Computed values

| Formula | Space group | Case | Theory | Remark | top zone-centre optical mode [cm-1] | experiment |
|---|---|---|---|---|---|---|
| GaB2P3 | P3m1 | +1.6% biaxial strain in the (0001) plane | DFT-PBEsol | without LO-TO splitting | 754 | - |
| cubic W6ZnSi | Pm-3, #200 | - | hybrid DFT (HSE06) | without LO-TO splitting | 318 | - |
| orthorhombic Ba2Zn2Al | Immm, #71 | - | PET-MAD-S 1.6 (machine-learned potential) | without LO-TO splitting | 272 | - |
| orthorhombic VRu2 | Immm, #71 | +1.6% equibiaxial strain in (100) | MACE-MPA-0 (machine-learned potential) | without LO-TO splitting | 163 | - |
| tetragonal FeCo2PdN | P4/mmm, #123 | [110]–[001] shear strain: +1.12% | DFT-PBEsol | without LO-TO splitting | 618 | - |
| monoclinic ordered LiZnAs0.5P0.5 | Cm, #8 | uniaxial strain ε = -1.2% along [100] | DFT (r2SCAN) | without LO-TO splitting | 344 | - |
| In4N3As | P3m1 | -2.4% uniaxial strain along [0001] | DFT (r2SCAN) | doubtful: the k-mesh, or the interpolation on it, may be too coarse; without LO-TO splitting | 546 | - |
| Al2InP3 | P6322 | - | DFT (LDA) | without LO-TO splitting | 331 | - |
| tetragonal SrCr2C2 | I4/mmm, #139 | - | DFT (r2SCAN) | without LO-TO splitting | 571 | - |
| hexagonal tantalum diarsenide | P6_422, #181 | - | DFT-PBEsol | without LO-TO splitting | 214 | TaAs2 (C2/m): highest zone-centre phonon 286 cm⁻¹ (by Raman scattering, on a single crystal) |
| Ca2LaC2 | R-3m | on the lattice of Ca2LaN2 | rVV10 | without LO-TO splitting | 407 | - |
| tetragonal diiron carbide | I4/mcm, #140 | - | SevenNet-l3i5 (machine-learned potential) | without LO-TO splitting | 505 | - |
| tetragonal Cs2MgH4 | I4/mmm, #139 | uniaxial strain ε = +0.8% along [100] | DFT (r2SCAN) | without LO-TO splitting | 1053 | - |
| Hg3Zn5S7Se | P3m1 | - | DFT (r2SCAN) | without LO-TO splitting | 336 | - |
| monoclinic ordered Ga0.25Al0.75P0.75Sb0.25 | Cm, #8 | uniaxial strain ε = -3% along [010] | hybrid DFT (HSE06) | without LO-TO splitting | 434 | - |
| cubic TiNbMoCu | F-43m, #216 | ε_biax = +1% in the (001) plane, all other strains zero | HSEsol | without LO-TO splitting | 238 | - |
| hexagonal lanthanum fluorosulfide | P-6m2, #187 | - | DFT-PBEsol | without LO-TO splitting | 345 | - |
| orthorhombic MoPt2Cu | Pmmm, #47 | - | hybrid DFT (HSE06) | without LO-TO splitting | 223 | - |
| tetragonal CrAl3 | I4/mmm, #139 | - | PET-OMat-S (machine-learned potential) | not the ground state; without LO-TO splitting | 375 | - |
| rhombohedral Mg4SnSe2Te3 | R3m, #160 | -1% equibiaxial strain in (0001) | PET-OMat-S (machine-learned potential) | without LO-TO splitting | 283 | - |
| cubic Rh3In | Pm-3m, #221 | - | vdW-DF | without LO-TO splitting | 200 | - |
| monoclinic CdN6 | C2, #5 | at 5 GPa | DFT-PBEsol | without LO-TO splitting | 2177 | - |
| cubic Ag3BiSe4 | P-43m, #215 | - | DFT (LDA) | without LO-TO splitting | 192 | - |
| hexagonal La2O3 | P-3m1 | +1.5% uniaxial strain along [1-100], other dimensions held | DFT-PBEsol | without LO-TO splitting | 433 | unstrained La2O3 (P-3m1): highest zone-centre phonon 408 cm⁻¹ (single crystal, Raman spectroscopy) |
| cubic Pd2AgZn | Fm-3m, #225 | at 4 GPa | DFT-PBEsol | without LO-TO splitting | 215 | - |
| tetragonal ZrMnPt | P4/nmm, #129 | - | DFT (r2SCAN) | not the ground state; without LO-TO splitting | 240 | - |
| rhombohedral Ra2LaBiO6 | R-3, #148 | - | PET-MAD-S 1.6 (machine-learned potential) | without LO-TO splitting | 592 | - |
| orthorhombic CdSn3O4 | Amm2, #38 | +1% equibiaxial strain in (001) | r2SCAN+D3(BJ) | without LO-TO splitting | 514 | - |
| hexagonal SrPt2Zn3 | P6/mmm, #191 | - | PET-MAD-S 1.6 (machine-learned potential) | without LO-TO splitting | 227 | - |
| N | C2221 | at 3 GPa | HSE06+D3 | without LO-TO splitting | 2565 | N2 (Pa-3) at ambient pressure: highest zone-centre phonon 2328 cm⁻¹ (Raman) |
| cubic LuZr3N4 | Pm-3m, #221 | - | DFT-PBEsol | without LO-TO splitting | 523 | - |
| tetragonal MoFe3Si2 | P4/mmm, #123 | uniaxial strain ε = -0.8% along [001] | HISS | doubtful: the k-mesh, or the interpolation on it, may be too coarse; without LO-TO splitting | 496 | - |